Within DFT-HSE06, YMoC2 [P63/mmc] (on the lattice of ScMoC2) is found to have a density of electronic states g(E) within roughly 0.2 eV on either side of the Fermi level of 0.321 states/eV per atom. trigonal Ca122 [P-3m1, No. 164] was studied in SCAN (remark: not the ground state), where its density of electronic states g(E) within roughly 0.2 eV on either side of the Fermi level equals 0.536 states/eV per atom, its spin polarisation near the Fermi level equals -14.72 % and its largest local magnetic moment (spin contribution) equals 2.949 μ_B. As measured, CaFe2As2 (orthorhombic low-temperature phase, Fmmm) has an ordered moment of 0.8 μB (single crystal, for Fe, neutron diffraction). Within BEEF-vdW, cubic MnNi3S4 [P-43m, No. 215] is found to have a density of electronic states g(E) within roughly 0.2 eV on either side of the Fermi level of 0.560 states/eV per atom. Within r2SCAN+rVV10, tetragonal PtNiCu2 [I-4m2, No. 119] is found to have a density of electronic states g(E) within roughly 0.2 eV on either side of the Fermi level of 1.041 states/eV per atom, an isotropically averaged Drude plasma energy of 4.003 eV, a Drude plasma frequency for light polarized in the basal plane of 4.177 eV, a c-axis unscreened plasma energy of 3.630 eV, a directionally averaged resistivity–mean free path product of 12.84 10⁻¹⁶ Ω m² and an in-plane ρλ product of 12.70 10⁻¹⁶ Ω m². orthorhombic Zr3TaN4 [Pmm2, No. 25] was studied in TM, where its density of electronic states g(E) within roughly 0.2 eV on either side of the Fermi level equals 0.352 states/eV per atom. orthorhombic CaLaPdZn [Amm2, No. 38] was studied in OFR2, where its density of electronic states g(E) within roughly 0.2 eV on either side of the Fermi level equals 0.758 states/eV per atom and its mean Fermi velocity ⟨vF⟩ equals 3.272 10⁵ m/s. Within HSE12, tetragonal Zn2BC2 [I4/mmm, No. 139] is found to have a density of electronic states g(E) within roughly 0.2 eV on either side of the Fermi level of 0.113 states/eV per atom, an isotropic shear modulus μ (Hill approximation) of 27.81 GPa, an E_VRH of 78.10 GPa, an elastic constant C11 of 192.2 GPa, an elastic constant C12 of 117.0 GPa and an elastic constant C13 of 52.15 GPa. Within DFT-PBEsol, rock-salt GaTe [Fm-3m] (-3% uniaxial strain along [111]) is found to have a density of electronic states g(E) within roughly 0.2 eV on either side of the Fermi level of 0.391 states/eV per atom, a mean Fermi velocity ⟨vF⟩ of 11.52 10⁵ m/s, a strain energy of 2.988 meV atom⁻¹ and a uniaxial stress (+ tensile, − compressive) of -1.494 GPa. tetragonal RuAu [P4/nmm, No. 129] (on the lattice of NiAu) was studied in DFT (LDA), where its density of electronic states g(E) within roughly 0.2 eV on either side of the Fermi level equals 0.901 states/eV per atom and its mean Fermi velocity ⟨vF⟩ equals 3.752 10⁵ m/s. Within DFT-PBEsol, tetragonal Ta5Fe [P4/mmm, No. 123] is found to have a density of electronic states g(E) within roughly 0.2 eV on either side of the Fermi level of 0.821 states/eV per atom, a spin polarisation near the Fermi level of 5.33 %, an isotropic shear modulus μ (Hill approximation) of 69.57 GPa, an E_VRH of 188.5 GPa, an elastic constant C11 of 304.9 GPa and an elastic constant C12 of 185.4 GPa. tetragonal NbIr4 [I4/m, No. 87] was studied in DFT-r2SCAN, where its density of electronic states g(E) within roughly 0.2 eV on either side of the Fermi level equals 0.766 states/eV per atom. Within vdW-DF3-opt1, tetragonal InGa2PBi2 [I-4m2, No. 119] is found to have a density of electronic states g(E) within roughly 0.2 eV on either side of the Fermi level of 0.161 states/eV per atom.